Crystal & Symmetry & System & Theory & Mean atomic volume [Å³ per atom] & lab value \\
\hline
rock-salt SnP & Fm3̄m & - & r2SCAN & 21.4 & - \\
MgMnO3 & R-3 & - & HSE06 & 9.6 & - \\
Y₆Se₁₁ & C222 & - & r2SCAN & 23.7 & - \\
V2F9 & P1 & - & r²SCAN+U & 12.9 & - \\
Ag2ZnZr2F14 & C2/m & - & r2SCAN & 14.4 & - \\
NBr3Cl2 & R3m & - & r²SCAN+D3 & 26.6 & - \\
InMg₄Ca₃Sr₂ & R3̄m & - & PBE & 32.6 & - \\
Mo₃ScBa₄F₂₀ & P1̄ & - & r²SCAN+U & 19.4 & - \\
PaO₂Cl & Cmcm & spin-paired calculation & r²SCAN+rVV10 & 19.5 & - \\
TcNbPbKO₆ & P4mm & - & r²SCAN+rVV10 & 12.6 & - \\
Y3CrAl3Ge2 & P-62m & - & PBE & 20.0 & - \\
CdI2-type RhTe₂ & - & - & r²SCAN+D4 & 24.1 & RhTe2 (Pa-3): volume = 22.27 Å³/atom (diffraction) \\